Calculated properties

Formula  Symmetry  System  Theory  Result  lab value
cubic nickel germanide (NiGe)  F-43m, #216  -  DFT (PBE)  ρ_calc 5.761 g/cm3; average nearest-neighbor distance 2.308 Å; lattice parameter a 5.330 Å; smallest separation between any nickel atom and another atom 2.308 Å  -
hexagonal GaTlSeTe  P-6m2, #187  -  PBE+D3(BJ)  ρ_calc 6.551 g/cm3; average nearest-neighbor distance 2.653 Å; lattice parameter a 4.121 Å; cell parameter along the c axis 16.57 Å; average distance from the Tl site to its 4 nearest neighbors 2.771 Å  -
NbMn2  P63/mmc  -  DFT (PBEsol)  ρ_calc 8.845 g/cm3; average nearest-neighbor distance 2.479 Å; lattice parameter a 4.752 Å; cell parameter along the c axis 7.788 Å; average distance from the Nb site to its 16 nearest neighbors 2.817 Å  a = 4.89, c = 8 Å (C14, powder, second phase present, XRD Rietveld)
hexagonal hydrogen (H)  P63/mmc, #194  -  rev-vdW-DF2  ρ_calc 0.135 g/cm3; average nearest-neighbor distance 0.751 Å; smallest separation between any hydrogen atom and another atom 0.751 Å  H2 (solid, P63/mmc): density = 86.71 kg/m³ (13.957 K, normal hydrogen, at triple point)
monoclinic VTaS5  Pm, #6  at 3 GPa  DFT (PBE)  ρ_calc 4.621 g/cm3; average nearest-neighbor distance 2.291 Å; shortest Ta nearest-neighbour distance 2.347 Å; longest Ta bond length in the first coordination shell 2.698 Å; ΔV/V0 -9.851 %  -
ZrTiTaN3  P3m1  -  DFT (PBEsol)  ρ_calc 9.537 g/cm3; average nearest-neighbor distance 2.171 Å; lattice parameter a 3.098 Å; cell parameter along the c axis 7.582 Å; average distance from the Ta site to its 6 nearest neighbors 2.180 Å  -
tetragonal MgReSbBi  I4/mmm, #139  -  DFT (PBEsol)  ρ_calc 10.13 g/cm3; average nearest-neighbor distance 2.908 Å; lattice parameter a 4.296 Å; cell parameter along the c axis 19.23 Å; average distance from the Mg site to its 12 nearest neighbors 3.171 Å  -
hexagonal GeSnC2  P-6m2, #187  -  rev-vdW-DF2  ρ_calc 5.111 g/cm3; average nearest-neighbor distance 1.989 Å; lattice parameter a 3.445 Å; average distance from the Sn site to its 3 nearest neighbors 1.989 Å  -
hexagonal Co6MoAl  P-6m2, #187  -  DFT (PBE)  ρ_calc 8.638 g/cm3; average nearest-neighbor distance 2.495 Å; lattice parameter a 5.080 Å; cell parameter along the c axis 4.100 Å; average distance from the Al site to its 12 nearest neighbors 2.533 Å  -
pyrite-type palladium diselenide  -  -0.75% biaxial strain in the (110) plane  DFT (r2SCAN)  ρ_calc 7.276 g/cm3; average nearest-neighbor distance 2.461 Å; shortest Pd nearest-neighbour distance 2.595 Å; longest Pd bond length in the first coordination shell 2.636 Å; strain perpendicular to the (110) plane 0.997 %  unstrained PdSe2 (distorted pyrite-type orthorhombic, Pbca): density = 6.77 g/cm³
AuCdPb8  C222  -  DFT (PBEsol)  ρ_calc 11.37 g/cm3; average nearest-neighbor distance 2.956 Å; lattice parameter a 6.916 Å; lattice constant b 11.97 Å; cell parameter along the c axis 6.939 Å; average distance from the Pb site to its 4 nearest neighbors 3.106 Å  -
tetragonal copper(II) selenide (CuSe)  P4/nmm, #129  -  PBE+D3(BJ)  ρ_calc 6.543 g/cm3; average nearest-neighbor distance 2.430 Å; lattice parameter a 3.716 Å; cell parameter along the c axis 5.237 Å; smallest separation between any copper atom and another atom 2.430 Å  CuSe (klockmannite, P63/mmc): density = 6.122 g/cm³ (298 K, X-ray density)
HfZrGe2O8  I-4  -  DFT (PBEsol)  ρ_calc 7.293 g/cm3; average nearest-neighbor distance 1.838 Å; lattice parameter a 4.855 Å; cell parameter along the c axis 10.49 Å; average distance from the Ge site to its 4 nearest neighbors 1.780 Å  -
tetragonal TiZrSr2O6  P4/mmm, #123  -  DFT (PBEsol)  ρ_calc 5.272 g/cm3; average nearest-neighbor distance 2.140 Å; lattice parameter a 5.658 Å; cell parameter along the c axis 4.037 Å; average distance from the Sr site to its 12 nearest neighbors 2.838 Å  -
tetragonal BNO4  I-4, #82  -  DFT (PBEsol)  ρ_calc 3.050 g/cm3; average nearest-neighbor distance 1.396 Å; lattice parameter a 4.013 Å; cell parameter along the c axis 6.005 Å; average distance from the B site to its 4 nearest neighbors 1.478 Å  -
monoclinic AlGa2N3  Cc, #9  -  DFT (PBEsol)  ρ_calc 5.215 g/cm3; average nearest-neighbor distance 1.909 Å; lattice parameter a 5.458 Å; lattice constant b 9.451 Å; cell parameter along the c axis 5.459 Å; ∠(a, c) of the conventional cell 109.5 °  -
wurtzite MgTe  P63mc  -  DFT (PBE)  ρ_calc 3.659 g/cm3; average nearest-neighbor distance 2.817 Å; lattice parameter a 4.607 Å; cell parameter along the c axis 7.500 Å; average distance from the Mg site to its 4 nearest neighbors 2.818 Å  density = 3.85 g/cm³ (wurtzite), a = 4.54, c = 7.395 Å
Ge6Sn2Se7Te  Pm  -  DFT (PBEsol)  ρ_calc 5.958 g/cm3; average nearest-neighbor distance 2.701 Å; lattice parameter a 9.873 Å; lattice constant b 4.022 Å; cell parameter along the c axis 10.09 Å; ∠(a, c) of the conventional cell 109.7 °  -
cubic manganese nickel nitride (Mn3NiN)  Pm-3m, #221  -1.5% uniaxial strain along [001]  DFT (PBEsol)  ρ_calc 7.658 g/cm3; average nearest-neighbor distance 2.008 Å; shortest Mn nearest-neighbour distance 1.837 Å; longest Mn bond length in the first coordination shell 1.872 Å  -
trigonal AlPN2  P3m1, #156  -  rev-vdW-DF2  ρ_calc 2.849 g/cm3; average nearest-neighbor distance 1.826 Å; lattice parameter a 3.060 Å; cell parameter along the c axis 18.54 Å; average distance from the P site to its first coordination shell 1.935 Å  -
HfZrTiSe6  P3m1  -  DFT (PBE)  ρ_calc 6.770 g/cm3; average nearest-neighbor distance 2.647 Å; lattice parameter a 4.960 Å; cell parameter along the c axis 9.111 Å; average distance from the Se site to its first coordination shell 3.030 Å  -
hexagonal AlGa2Sb3  P63mc, #186  -  DFT (PBE)  ρ_calc 4.893 g/cm3; average nearest-neighbor distance 2.690 Å; lattice parameter a 4.384 Å; cell parameter along the c axis 21.68 Å  -
monoclinic NbHfO4  P21, #4  -  DFT (r2SCAN)  ρ_calc 8.339 g/cm3; average nearest-neighbor distance 2.062 Å; lattice parameter a 5.057 Å; lattice constant b 5.084 Å; cell parameter along the c axis 5.298 Å; ∠(a, c) of the conventional cell 101.4 °  -
tetragonal SnTiPbBaO6  I-4, #82  -  DFT (PBEsol)  ρ_calc 7.747 g/cm3; average nearest-neighbor distance 2.128 Å; lattice parameter a 5.679 Å; cell parameter along the c axis 8.069 Å; average distance from the Pb site to its 12 nearest neighbors 2.845 Å  -
TaRuNi2  P4/mmm  -  DFT (PBE)  ρ_calc 12.54 g/cm3; average nearest-neighbor distance 2.628 Å; lattice parameter a 3.717 Å; cell parameter along the c axis 3.827 Å; average distance from the Ni site to its 12 nearest neighbors 2.654 Å  -
AuAg2Ga2  Aea2  -  DFT (PBEsol)  ρ_calc 10.37 g/cm3; average nearest-neighbor distance 2.568 Å; lattice parameter a 7.106 Å; lattice constant b 5.587 Å; cell parameter along the c axis 8.908 Å; average distance from the Ga site to its 9 nearest neighbors 2.762 Å  -
cubic NiLi  Pm-3m, #221  -  DFT (PBE)  ρ_calc 4.856 g/cm3; average nearest-neighbor distance 2.443 Å; lattice parameter a 2.821 Å; average distance from the Ni site to its 8 nearest neighbors 2.443 Å  -
trigonal HfSrCl2  P-3m1, #164  -  DFT (PBEsol)  ρ_calc 6.823 g/cm3; average nearest-neighbor distance 2.785 Å; lattice parameter a 3.333 Å; cell parameter along the c axis 8.525 Å; average distance from the Cl site to its 3 nearest neighbors 2.694 Å  -
rock-salt cadmium telluride  Fm-3m, #225  -  DFT (PBE)  ρ_calc 6.918 g/cm3; average nearest-neighbor distance 3.065 Å; lattice parameter a 6.131 Å; average distance from the Cd site to its 6 nearest neighbors 3.065 Å  CdTe (cubic, F-43m): density = 5.85 g/cm³
monoclinic AlInSc2O6  Cm, #8  -  DFT (PBEsol)  ρ_calc 4.734 g/cm3; average nearest-neighbor distance 1.976 Å; lattice parameter a 11.52 Å; lattice constant b 3.104 Å; cell parameter along the c axis 6.692 Å; ∠(a, c) of the conventional cell 106.2 °  -
trigonal SnPbSeTe  P3m1, #156  -  DFT (LDA)  ρ_calc 5.965 g/cm3; average nearest-neighbor distance 2.843 Å; cell parameter along the c axis 10.39 Å; average distance from the Sn site to its 4 nearest neighbors 2.976 Å  -
monoclinic Cu3AgCo2  Pm, #6  -  DFT (PBEsol)  ρ_calc 9.577 g/cm3; average nearest-neighbor distance 2.507 Å; lattice parameter a 4.391 Å; lattice constant b 2.579 Å; cell parameter along the c axis 6.376 Å; ∠(a, c) of the conventional cell 91.08 °  -